When orthorhombic MoTa (Cmmm) is calculated with DFT-PBE, the atomic volume is 17 Å³/atom.

When Sn2SeTe (R-3m) is calculated with PET-OMat-S (machine-learned potential), the atomic volume is 30 Å³/atom.

We ran DFT (LDA) on monoclinic ordered PbS0.8Se0.2 (C2/m) (under biaxial strain of +1.5% in the (001) plane) and found that its atomic volume is 26 Å³/atom.

When rocksalt burnt lime (Fm-3m) (at 8 GPa) is calculated with PW91, the atomic volume is 13 Å³/atom. Experimentally, CaO (Fm-3m) at ambient pressure has a volume of 13.97 Å³/atom (293 K, diffraction).

When Mg5Se2Te3 (Cm) is calculated with MACE-MPA-0+D3(BJ) (machine-learned potential), the atomic volume is 30 Å³/atom.

We ran PET-MAD-S 1.6+D3(BJ) (machine-learned potential) on monoclinic Mo2W2S3Te5 (Pm) (under uniaxial strain of -1.5% in the [100] direction) and found that its atomic volume is 23 Å³/atom.

When tetragonal Pt2BaSe3 (P41212) is calculated with DFT-PBE, the atomic volume is 28 Å³/atom.

When hexagonal WTiN2 (P-6m2) is calculated with DFT-PBEsol, the atomic volume is 10 Å³/atom.

When cubic PbTe (lead monotelluride) (Fm-3m) (at 4 GPa) is calculated with PET-OMat-S (machine-learned potential), the atomic volume is 32 Å³/atom. Measurements on PbTe (Fm-3m) at ambient pressure find a volume of 33.61 Å³/atom (298 K, diffraction).

We ran bond-order (force field) on tetragonal ordered Cd0.2Zn0.8Te (I-4m2) (under biaxial strain of +0.5% in the (001) plane) and found that its atomic volume is 29 Å³/atom.

We ran MACE-MPA-0 (machine-learned potential) on NbZr2GeO8 (P-4m2) and found that its atomic volume is 11 Å³/atom.

We ran MACE-MPA-0 (machine-learned potential) on tetragonal FeYBC (P4mm) and found that its atomic volume is 12 Å³/atom.

We ran PET-OMat-S (machine-learned potential) on Zn5S4Se (I-4m2) and found that its atomic volume is 21 Å³/atom.

We ran DFT (r2SCAN) on trigonal InGaAsSb (P3m1) and found that its atomic volume is 29 Å³/atom.

We ran GFN1-xTB (tight binding) on orthorhombic GaB7N4P4 (Pmm2) (at 3 GPa) and found that its atomic volume is 12 Å³/atom.

We ran DFT-PBEsol on triclinic Ag4Co (P-1) and found that its atomic volume is 16 Å³/atom.

We ran DFT-PBE on trigonal NbTaCN (P3m1) and found that its atomic volume is 11 Å³/atom.

We ran DFT-PBE on orthorhombic SnLi4SiP4 (Amm2) and found that its atomic volume is 19 Å³/atom.

We ran DFT (r2SCAN) on monoclinic W2NbTa2C5 (C2/m) and found that its atomic volume is 11 Å³/atom.

When orthorhombic ordered Zr0.5Ti0.5Si (Pmn21) (under biaxial strain of -1% in the (001) plane) is calculated with DFT-PBE, the atomic volume is 16 Å³/atom.

We ran PET-OMat-S (machine-learned potential) on orthorhombic ordered Zr0.5Ti0.5Si2 (F222) and found that its atomic volume is 16 Å³/atom.

When orthorhombic NiPdGe2 (Pmc21) is calculated with SevenNet-l3i5 (machine-learned potential), the atomic volume is 15 Å³/atom.

When cubic YB6 (yttrium hexaboride) (Pm-3m) is calculated with DFT (LDA), the atomic volume is 9 Å³/atom.

When Ti5Ga4 (P63/mcm) (-1.6% biaxial strain in the (0001) plane) is calculated with PET-MAD-S 1.6 (machine-learned potential), the atomic volume is 15 Å³/atom. In experiments on unstrained Ti5Ga4 (P63/mcm), the volume is 16.21 Å³/atom (diffraction).